DFT results

HSE06 predicts that wolframite-type FeNbO$_4$ has a largest local moment of 4.03 μB, a saturation magnetization of 0.00 T and an energetic preference for ferromagnetism over the lowest-lying alternative ordering of -14 meV per magnetic atom.

PBEsol gives NaIrO$_3$ [Cmcm] a total magnetic moment per atom of 0.00 μ_B/atom.

r2SCAN gives Cd$_2$ZnSe$_3$ [Cmc2$_1$] a high-frequency dielectric constant ε$_∞$ (r2SCAN) of 6.40.

r2SCAN+rVV10 gives Cd$_3$BeTe$_4$ [I$\bar{4}$2m] a total magnetic moment per atom of 0.00 μ_B/atom.

r2SCAN gives the Zr$_2$TaGe$_2$(221) surface [P4/mbm] a surface energy per unit area of 2.03 J/m^2.

r2SCAN predicts that hexagonal NbB$_2$ has a V/N of 9.2 Å³ per atom.

PBEsol gives Co in dilute solid solution in YZrRu$_2$ [P4/mmm] a Ru-site substitutional solution enthalpy of Co of 0.16 eV, an enthalpy of solution of Co substituting for Ru at the solubility limit of 0.31 eV and a misfit volume of substitutional cobalt on the ruthenium sublattice of -1.9 Å3.

HSE06 gives Be$_{26}$FeSe$_{27}$ [F$\bar{4}$3m] a calculated energy band gap of 2.98 eV.

HSE06, as a correction to r2SCAN+U+rVV10 predicts that the (100) surface of BaPr2NiO5 [Immm] (remark: 4f levels left out) has an E$_{vac}$ − E$_{VBM}$ (HSE06) of 4.42 eV and a HSE06 electron affinity of 0.99 eV.

r2SCAN predicts that enargite-type Cu$_3$PSe$_4$ has a formation energy per atom of -0.21 eV/atom.

r2SCAN predicts that TaRuB [Pmma] has a formation energy per atom of -0.67 eV/atom.

r2SCANh gives ordered AgHg$_{0.125}$Zn$_{1.875}$BO$_4$ [I$\bar{4}$] a total magnetic moment per atom of 0.00 μ_B/atom.

r2SCAN predicts that NdNiSn [Pnma] (remark: 4f moments left out) has a total magnetic moment per atom of 0.00 μ_B/atom. When it is measured, the saturation moment per atom is 0.64 μB (single crystal, in a saturating field, along b, 2 K, SQUID magnetometry).

HSE06+D3 predicts that Zn2GeTe4 [I-42m] has a V/N of 29.0 Å³ per atom.

r2SCAN+U gives Fe2O(PO4) [C2/c] (face: (0 2 1)) an OER overpotential of 1.25 V, a reaction free energy of the OH* → O* step of 2.48 eV and an OH adsorption free energy of 0.15 eV.

r2SCAN predicts that the Ta$_6$MnAl$_6$(02$\bar{2}$1) surface [R$\bar{3}$m] has a surface energy per unit area of 2.22 J/m^2.

r2SCAN gives HfFe4P2 [P42/mnm] a largest local moment of 2.42 μB, a saturation magnetization of 1.21 T, a magnitude of the spin polarisation P at the Fermi energy of 44 % and an energetic preference for ferromagnetism over the lowest-lying alternative ordering of 40 meV per magnetic atom.

r2SCAN gives YThN$_2$ [P4/mmm] a bulk modulus K of 178 GPa.

r2SCAN+rVV10 gives MgTa2O6 [P42/mnm] a formation energy per atom of -3.18 eV/atom.

r2SCAN gives NdPd3S4 [Pm-3n] a bulk modulus K of 112 GPa.

r2SCAN+rVV10 gives In$_2$GeTe$_4$ [I$\bar{4}$] a total magnetic moment per atom of 0.00 μ_B/atom.

r2SCAN predicts that YBO3 [Pnma] has a V/N of 12.0 Å³ per atom. When YBO3 (Cmcm) is measured, the volume is 10.89 Å³/atom (diffraction).

HSE06 gives Bi2Ti4O11 [C2/c] a V/N of 12.2 Å³ per atom. Experiment gives Bi2Ti4O11 (C2/c) a volume of 12.20 Å³/atom (diffraction).

r2SCAN predicts that the NaPd$_3$S$_4$(310) surface [Pm$\bar{3}$n] has a surface energy per unit area of 0.61 J/m^2.